Simulation summary

BLYP run on HfCrN in P4/nmm finished: average volume per atom = 12 Å^3/atom
OFR2 run on CoNi2In3 in P4/mmm finished: average volume per atom = 15 Å^3/atom
MACE-MPA-0 (machine-learned potential) run on Ti3MoCo2 in P-3m1 finished: average volume per atom = 14 Å^3/atom
DFT-PBEsol run on CaPt6B2 in P6/mmm, at a pressure of 3 GPa finished: average volume per atom = 16 Å^3/atom
DFT-PBEsol run on Bi2Te3 in Fdd2, under biaxial strain of +1% in the (100) plane finished: average volume per atom = 35 Å^3/atom [experiment: unstrained Bi2Te3 (R-3m): volume = 33.87 Å³/atom (diffraction)]
DFT (LDA) run on CuNbS3 in R-3 finished: average volume per atom = 17 Å^3/atom
DFT-r2SCAN run on TiCoIrAl in P4222 finished: average volume per atom = 14 Å^3/atom
DFT-r2SCAN run on NaAlAg2Cl6 in R3, at a pressure of 6 GPa (remark: doubtful) finished: average volume per atom = 19 Å^3/atom
PET-MAD-S 1.6 (machine-learned potential) run on InSbF6 in C2/m, under uniaxial strain of -1.5% in the [100] direction finished: average volume per atom = 17 Å^3/atom
PET-OMat-S (machine-learned potential) run on TiTa2NiAl8 in Pmm2 finished: average volume per atom = 15 Å^3/atom
MACE-MPA-0 (machine-learned potential) run on ordered In2S0.5Te2.5 in C2/m finished: average volume per atom = 32 Å^3/atom
DFT-r2SCAN run on TiCo6Ge6 in P6/mmm finished: average volume per atom = 13 Å^3/atom